DFT results

DFT-PBEsol run on monoclinic Ca3 O8 V2 (C2/m) finished: atomic volume = 13 Å³/atom
rVV10 run on C2H9N4O4P (Cc) finished: atomic volume = 9 Å³/atom [lab value: volume 9.31 Å³/atom (293 K, diffraction)]